Simulation summary

Crystal & Space group & Case & Theory & Remark & Average volume per atom [Å³ per atom] & experimental value \\
\hline
V$_2$PdAuS$_4$ (vanadium palladium gold sulfide) & No. 149 & - & PET-MAD-S 1.6 (machine-learned potential) & - & 16 & - \\
R-Nb2O5 & C2/m & +2% biaxial strain in the (010) plane & r²SCAN & - & 14 & unstrained Nb2O5 (C2/m): volume = 14.64 Å³/atom (diffraction) \\
intermetallic MgScHf & No. 107 & - & r²SCAN & - & 23 & - \\
intermetallic Zr$_2$Al$_3$ & No. 43 & -2% biaxial strain in the (001) plane & r²SCAN & - & 18 & - \\
intermetallic Mg$_3$ZnHf$_4$Co$_6$ & No. 6 & - & HSE06 & - & 16 & - \\
ordered Sc$_{4.5}$Al$_{1.5}$N & No. 164 & at 16 GPa & TM & - & 16 & - \\
fluorite-type In$_2$Au & - & +3% biaxial strain in the (110) plane & LDA & - & 23 & unstrained In2Au (Fm-3m): volume = 22.91 Å³/atom (diffraction) \\
intermetallic Ru$_2$CoAgAl$_6$ & No. 38 & at 15 GPa & PBEsol & - & 13 & - \\
Po$_3$AsP & No. 13 & +2.25% biaxial strain in the (100) plane & r2SCAN+D3(BJ) & - & 30 & - \\
Fe$_2$B (iron boride) & No. 140 & - & PBEsol & - & 9 & volume = 9.24 Å³/atom (diffraction) \\
PdSnSe$_4$ (palladium tin selenide) & No. 12 & started as P-1 & SCAN+rVV10 & - & 23 & - \\
KLaO$_2$ (potassium lanthanum oxide) & No. 194 & - & SevenNet-l3i5 (machine-learned potential) & - & 19 & KLaO2 (R-3m): volume = 18.49 Å³/atom (diffraction) \\
Bi$_3$S$_3$O$_2$ & No. 139 & at 1 GPa & HSE06+D3 & - & 20 & Bi3S3O2 (I4/mmm) at ambient pressure: volume = 20.31 Å³/atom (diffraction) \\
ZrPdSi & Pnma & +4.5% biaxial strain in the (001) plane & HSE06 & - & 17 & - \\
intermetallic Co$_3$Pd$_2$Fe$_3$ & No. 156 & - & LDA & doubtful & 11 & - \\
CCl$_3$F$_3$Pb & No. 12 & - & r2SCAN+D3(BJ) & - & 24 & - \\
HgAg$_2$SiSe$_2$Te$_2$ & No. 6 & - & PET-MAD-S 1.6 (machine-learned potential) & - & 29 & - \\
Cu$_2$GaAlSe$_4$ (copper gallium aluminum selenide) & No. 39 & +1.2% biaxial strain in the (001) plane & PET-OMat-S (machine-learned potential) & - & 23 & - \\
Sr4Ni3PdIn4 & Pm & -2% biaxial strain in the (010) plane & r²SCAN & - & 23 & - \\
HgMg$_5$S$_4$Se$_2$ & No. 156 & -3% biaxial strain in the (11-20) plane & r²SCAN & - & 24 & - \\
C$_{22}$H$_{25}$Br$_2$NO$_2$S$_2$Si & No. 2 & - & MACE-MPA-0+D3(BJ) (machine-learned potential) & - & 12 & volume = 11.69 Å³/atom (293 K, diffraction) \\
Au & Fm-3m & +1.5% biaxial strain in the (111) plane & EAM (force field) & - & 17 & unstrained Au (Fm-3m): volume = 16.96 Å³/atom (diffraction) \\
intermetallic Mn$_5$Fe$_2$Pd$_7$ & No. 123 & - & PET-OMat-S (machine-learned potential) & not the ground state & 15 & - \\
Ta3Cr2 & I4/mmm & +1.2% biaxial strain in the (001) plane & BEEF-vdW & - & 16 & - \\
cubic antiperovskite SnSr$_3$O & - & - & r²SCAN & - & 27 & - \\
Sn$_3$PbTe$_4$ (tin lead telluride) & No. 221 & at 3 GPa & SCAN & - & 30 & - \\
ZrHf$_3$O$_2$Te$_2$ & No. 156 & - & r²SCAN & - & 18 & - \\
Ga$_2$InPd$_2$RuMg$_3$ & No. 38 & - & BEEF-vdW & - & 18 & - \\
Al2ZrO5 & Cmcm & - & SCAN+rVV10 & - & 11 & - \\
Si-V & - & - & r²SCAN & - & 15 & Si (Fd-3m): volume = 20.02 Å³/atom (300 K, diffraction) \\
Ga$_7$P$_5$Sb$_2$ & No. 160 & - & GFN1-xTB (tight binding) & - & 24 & - \\
LaInSe$_2$ (lanthanum indium selenide) & No. 160 & - & PBEsol & - & 31 & - \\